At the GFN1-xTB (tight binding) level, AlAs2Ga2P in #119 (remark: without LO-TO splitting) shows a highest zone-center phonon of 352 cm-1.
According to revPBE+D3(BJ), K4CdP2 in R-3m (+3% uniaxial strain along [0001]) has a theoretical smallest direct gap of 1.094 eV.
At the DFT-r2SCAN level, Co3Fe13 in #123 shows a magnetic moment of 2.49 μB/atom.
According to DFT-HSE06, a sheet of In2GaAlSe6 (+3% biaxial strain in its plane) has an electron affinity of 4.19 eV.
According to PET-OMAD-S+D3(BJ) (machine-learned potential), KLiS in #194 has a volume of 20.8 Å³/atom.
According to PBE+D3(BJ), In2SSe2 in P3m1 (at 3 GPa) has a volume of 22.9 Å³/atom.
At the PET-OMAD-S (machine-learned potential) level, O4TiW in #65 (remark: without LO-TO splitting) shows a highest zone-center phonon of 694 cm-1.
At the DFT-PBE level, IrLi2S3 in #12 (remark: doubtful: it relaxed to a cell whose proportions differ from the given one's by over 8%) shows a formation energy of -0.39 eV/atom.
According to SevenNet-0 (machine-learned potential), As3CuMg4 in #187 has a volume of 21.2 Å³/atom.
At the EAM (force field) level, Mo5W in #123 (-0.8% uniaxial strain along [001]) shows a volume of 15.7 Å³/atom.
At the HSE06@PBE level, Ag6AuInS4 in #148 shows a theoretical band gap of 1.19 eV.
At the HSE06@PBE level, AlAs2Ga in #156 (on the lattice of AlGaP2) shows a theoretical band gap of 1.82 eV.
According to DFT-PBE, CuMgSn in #216 has a volume of 20.4 Å³/atom. In the lab, it shows a volume of 20.09 Å³/atom (diffraction).
At the DFT-PBE level, cubic barium zirconate in #221 (-1.5% biaxial strain in the (001) plane) shows an electron effective mass of 0.49 m_e.
According to HSEsol, a 2D form of TiS2 (titanium disulfide) (on the lattice of TiSe2) has a theoretical band gap of 0.95 eV.
At the PET-MAD-S 1.6 (machine-learned potential) level, rock-salt lithium chloride (+1% biaxial strain in the (001) plane) shows an energy relative to the unstrained cell of 0.673 meV/atom and a mean in-plane stress, positive in tension of 0.632 GPa.
At the PET-OMat-S (machine-learned potential) level, Al2C4Mo3Ti3 in #156 shows a volume of 12.5 Å³/atom.
According to Stillinger-Weber (force field), SeTe2Zn3 in #156 (remark: without LO-TO splitting) has a highest zone-center phonon of 309 cm-1.
At the PW91 level, As4Ga4ScTa2Y in #21 (-1% uniaxial strain along [100]) shows a theoretical band gap of 0.00 eV.
At the DFT-r2SCAN level, Hg in P6/mmm (+1.6% uniaxial strain along [0001]) shows a lattice constant a of 5.428 Å, a lattice constant c of 3.254 Å, a density of 12.04 g/cm³, a mean distance to the nearest neighbour of 3.174 Å, a shortest distance from Hg to its first shell of neighbours of 3.134 Å and a longest distance from Hg to its first shell of neighbours of 3.531 Å. In the lab, unstrained Hg (solid, R-3m) shows a density of 14.26 g/cm³ (single crystal, 227 K).
At the PBE+D3 level, AlInO3 in #161 (remark: doubtful: it includes the strain energy of another functional's geometry) shows a formation energy of -2.29 eV/atom.
According to PET-OMat-S (machine-learned potential), B2CoFe2Ni in #42 (+0.75% biaxial strain in the (001) plane) has an energy relative to the unstrained cell of 1.242 meV/atom and a mean in-plane stress, positive in tension of 2.987 GPa.
At the DFT-PBE level, PtSi in P213 shows a volume of 15.2 Å³/atom. When PtSi (Pnma) is measured, the volume is 14.79 Å³/atom (diffraction).
At the DFT (LDA) level, a 2D form of SnO (tin monoxide) (+2% biaxial strain in its plane) shows an electron affinity of 2.92 eV.